DFT results

double perovskite barium nickel tungstate by PBEsol+U -> magnetization M 0.20 Bohr magnetons per atom
K2Te2Zn (Ibam, no. 72) by PET-OMat-S (machine-learned potential) -> formation energy from the elements -0.89 eV/atom
Lu2AgTl (Fm-3m) by GGA-PBEsol -> length of lattice vector a 7.184 Å
theta-tantalum nitride (P-6m2, no. 187) by r²SCAN -> length of lattice vector a 2.940 Å, c 2.889 Å [observed: a = 2.934, c = 2.883 Å (powder XRD refinement)]
AuInSn2 (P4/mmm, no. 123), (110)-oriented surface, 7.3 Å film by GGA-PBEsol -> calculated Eg 0.00 eV
CoSi2 (P-3m1) by GGA-PBE -> DOS within ~0.2 eV of EF 0.556 states/eV per atom, mean Fermi velocity ⟨vF⟩ 4.351 10⁵ m/s
BeS3Zn2 (P3m1, no. 156) by PET-MAD-S 1.6 (machine-learned potential) -> formation energy from the elements -1.07 eV/atom
ordered In0.5Ga0.5Bi (P42/nmc, no. 137), (001)-oriented surface, 4.9 Å film by PW91 (remark: doubtful: it includes the strain energy of another functional's geometry) -> surface energy 0.22 J m-2
silicon carbide (SiC) (P63/mmc, no. 194), (10-10)-oriented surface, 5.0 Å film by PBE+D3(BJ) (remark: doubtful) -> DOS within ~0.2 eV of EF 0.156 states/eV per atom
lead bromide (PbBr2) (Cmce, no. 64), sheet, 2 layers by LDA -> cleavage energy Ecl 0.15 J m-2
cubic double perovskite BYNO, (110)-oriented surface, 5.9 Å film by r²SCAN -> surface energy 1.35 J m-2
MoS4Ti (Cm, no. 8), sheet, 1 layer by PBE+D3(BJ) -> formation energy from the elements -0.98 eV/atom
Al4CuRu (P4/mmm, no. 123), (101)-oriented surface, 6.7 Å film by GGA-PBEsol (remark: doubtful) -> DOS within ~0.2 eV of EF 0.511 states/eV per atom
aluminum antimonide (AlSb), (110)-oriented surface, 4.4 Å film by HSE06 -> IP 5.61 eV [observed: ionisation energy = 5.15 eV (single crystal, (110) face, photoelectric threshold)]
Li (R-3m), neutral Li interstitial, under +2% of biaxial strain in the (111) plane, 36-atom cell by SCAN -> DOS within ~0.4 eV of EF 0.436 states/eV per atom
NaSbSSe (R3m), (11-20) surface, 8.1 Å film by PET-OMat-S (machine-learned potential) -> surface energy 0.16 J m-2
BaCaRu2O6 (Fm-3m) by PW91 -> atomic volume 12.6 A^3/atom
MoSi4Ti (F222, no. 22), (110)-oriented surface, 6.1 Å film by LDA -> surface energy 2.78 J m-2
cinnabar (mercury sulfide) by r²SCAN -> length of lattice vector a 4.272 Å, c 9.654 Å [observed: a = 4.14, c = 9.49 Å (cinnabar)]
orthorhombic germanium monosulfide by LDA -> atomic volume 19.0 A^3/atom [observed: volume = 20.48 Å³/atom (diffraction)]
nitratine (sodium nitrate) (R-3c, no. 167) by LAK -> calculated maximum gap around the Fermi energy 3.642 eV, calculated HOMO-LUMO energy gap ΔEHL 3.642 eV
ordered Si2.5Ge1.5C (Cm, no. 8), B atom occupying a Si lattice site (site 2 of 5), 1 in 15 by GFN1-xTB (tight binding) (remark: doubtful: it relaxed to a cell whose proportions differ from the given one's by over 8%) -> DOS within ~0.4 eV of EF 0.170 states/eV per atom
Cd3MgZn2O6 (P31m) by GGA-PBEsol -> formation energy from the elements -1.40 eV/atom
rock-salt SnSe (Fm-3m), Ga substituting for Sn, 1 in 16 by GGA-PBEsol -> calculated HOMO-LUMO energy gap ΔEHL 0.000 eV
AlGaIn2O6 (R3, no. 146) by PBEsol+D3(BJ) -> ω_max(Γ) of the simulation cell 659.4 cm-1, InGaO3–InAlO3 mixing energy (R32 endmembers as reference) -1.280 meV per atom
ZrSi2-type hafnium disilicide, (110)-oriented surface, 10.7 Å film by r²SCAN -> DOS within ~0.2 eV of EF 0.320 states/eV per atom
Cu3Ni2 (R-3m, no. 166), (10-11)-oriented surface, 8.6 Å film by GGA-PBEsol -> surface energy 2.31 J m-2
AlAsGaIn2Sb3 (Pmm2, no. 25) by GGA-PBEsol -> ω_max(Γ) of the simulation cell 302.6 cm-1, In2GaAlSb4–In2GaAlAs4 mixing energy (Pmm2 endmembers as reference) 23.00 meV per atom
AlAs2B (R3m, no. 160) by HSE06 -> calculated Eg 1.05 eV
Sb6Se2Te7 (C2/m) by r2SCAN+D3(BJ) -> length of lattice vector a 7.305 Å, unit-cell parameter b 12.69 Å, c 10.48 Å
Hf3C2N (I4/mmm), neutral C vacancy, 30-atom cell by optB88-vdW -> DOS within ~0.4 eV of EF 0.219 states/eV per atom
Bi2Se3, sheet by HSE06 -> IP 6.35 eV